Calculated properties

DFT (r2SCAN) gives a neutral interstitial oxygen atom in triclinic MgNiZn11 in No. 2 (26-atom supercell, referenced to the pure elements) an E_form of -2.1 eV.
HLE16 predicts that the (100) facet of orthorhombic perovskite samarium scandate (8.6 Å thick layer) has a workfunction of 6.7 eV.
hybrid DFT (HSE06) gives a niobium substitutional on gallium in wurtzite gallium phosphide (1 in every 18 substituted) (remark: doubtful: it includes the strain energy of another functional's geometry) a substitution energy E_sub of 1.5 eV.
HSE12s gives the (100) facet of tetragonal TiTa2NbC4 in No. 119 (8.8 Å thick layer) a workfunction of 3.5 eV.
DFT (PBEsol) gives monoclinic Hg2ZnCdS4 in No. 8 a K0 of 64 GPa.
HISS predicts that the (001) facet of ullmannite-type IrSbS (12.1 Å thick layer) has a calculated band gap Eg of 1.3 eV.
DFT (r2SCAN) gives the (100) facet of tetragonal PtPd3 in No. 139 (7.8 Å thick layer) an E_surf of 1.8 J/m².
rev-vdW-DF2 predicts that tetragonal LaY4Al5 in No. 123 has a mean density of states in a window of roughly ±0.2 eV centred on EF of 0.369 states/eV per atom.
hybrid DFT (HSE06) predicts that the (10-10) surface of ZrPd2Sb in P63/mmc (7.7 Å film) has a workfunction of 3.8 eV.
hybrid DFT (HSE06) gives Ni substituting for Fe in monoclinic FeAsO4 in P21/c (1 in 8) (remark: not the ground state) a calculated E_gap (HOMO-LUMO) of 1.901 eV and a largest single-site spin moment (m_max) of 4.101 Bohr magnetons.
DFT (PBEsol) predicts that the (100) facet of tetragonal Ag2CuSnTe4 in No. 121 (15.3 Å thick layer) has a ⟨dNN⟩ of 2.625 angstrom, a film thickness measured between the outermost atomic centers of 15.33 angstrom and a min. internuclear distance of 2.529 angstrom.
DFT (r2SCAN) gives Mg7In4Sn in P-3m1 a lattice parameter a of 3.344 angstrom and a unit cell dimension c of 28.99 angstrom.
r²SCAN+rVV10 gives monoclinic CuNiZn2Ge in No. 10 a mean density of states in a window of roughly ±0.4 eV centred on EF of 0.264 states/eV per atom.
DFT (PBEsol) predicts that Si substituting for Ge in Nb2BGe in P63/mmc (1 in 8) has a mean density of states in a window of roughly ±0.4 eV centred on EF of 0.438 states/eV per atom.
evGW@r²SCAN predicts that wolframite-type magnesium tungstate in No. 13 has a calculated width of the largest electronic gap close to EF of 6.219 eV and a calculated E_gap (HOMO-LUMO) of 6.219 eV. When it is measured, the band gap is 4.06 eV (wolframite, monoclinic).
r²SCAN+SOC gives rhombohedral Ti4VC2N3 in No. 160 a mean density of states in a window of roughly ±0.4 eV centred on EF of 0.394 states/eV per atom.
hybrid DFT (HSE06) predicts that a neutral silver interstitial in tetragonal Sr2AgZn in No. 123 (32-atom supercell, referenced to the pure elements) (remark: doubtful: it includes the strain energy of another functional's geometry) has an E_form of 0.9 eV.
MACE-MPA-0 (machine-learned potential) predicts that hexagonal Mg4Zn3 in No. 176 has a V/N of 19 A^3/atom.
hybrid DFT (HSE06) predicts that irarsite (IrAsS) in P213 has a formation enthalpy of -0.8 eV per atom.
DFT (LDA) predicts that a copper substitutional on nickel in monoclinic Mg3Ni4P4 in No. 12 (1 in every 12 substituted) has a mean density of states in a window of roughly ±0.4 eV centred on EF of 0.416 states/eV per atom.
DFT (r2SCAN) gives a two-dimensional crystal of rhombohedral In2ZrI6 in No. 148 (N = 3 layers) an IP of 5.7 eV.
optB88-vdW gives a calcium substitutional on lanthanum in trigonal SrLaCu2Sb2 in No. 164 (1 in every 4 substituted) (remark: doubtful: it includes the strain energy of another functional's geometry) a substitution energy E_sub of 0.4 eV.
DFT (r2SCAN) predicts that an antimony substitutional on bismuth in trigonal Zr6CuBi2 in No. 157 (1 in every 6 substituted) has a substitution energy E_sub of -0.9 eV.
hybrid DFT (HSE06) gives orthorhombic Li4AgCu in No. 38 (remark: doubtful: the cell and its end members may not have kept one structure) an enthalpy of mixing ΔH_mix from the Amm2 end members Ag5Cu and Li5Cu of -95.01 meV atom⁻¹.
DFT (r2SCAN) gives a tin substitutional on indium (site 2 of 3) in monoclinic In3Ga3AlSb7 in No. 8 (1 in every 9 substituted) (remark: doubtful: the k-mesh, or the interpolation on it, may be too coarse) a substitution energy E_sub of 0.9 eV.
rev-vdW-DF2 predicts that GeAs2Te4 in Cm has a V/N of 28 A^3/atom.
PBEsol+DMFT predicts that the (10-10) facet of trigonal Ta5Mo in No. 164 (8.0 Å thick layer) has a largest long-lived d-shell local moment in the paramagnetic state of 0.121 Bohr magnetons, a maximum instantaneous local moment of a d shell of 1.745 Bohr magnetons and a m*/m_band of 1.016.
PBEsol+DMFT gives the (001) facet of tetragonal CrRh2 in No. 139 (11.0 Å thick layer) a largest long-lived d-shell local moment in the paramagnetic state of 0.646 Bohr magnetons, a maximum instantaneous local moment of a d shell of 2.165 Bohr magnetons and a m*/m_band of 1.444.
MS-B86bl gives the (110) facet of tetragonal In2AsSb in No. 122 (13.4 Å thick layer) a conduction band minimum below the vacuum level of 4.0 eV.
HSE12+SOC gives the (010) facet of monoclinic Sr2HfBiO6 in No. 14 (11.9 Å thick layer) a calculated Eg (direct) of 3.272 eV.
r²SCAN+rVV10 predicts that trigonal SrCaCu2P2 in No. 164 has a mean density of states in a window of roughly ±0.2 eV centred on EF of 0.096 states/eV per atom.
DFT (PBEsol) predicts that SrCa2Te3 in P-3m1 has a ΘD (elastic) of 234.7 K.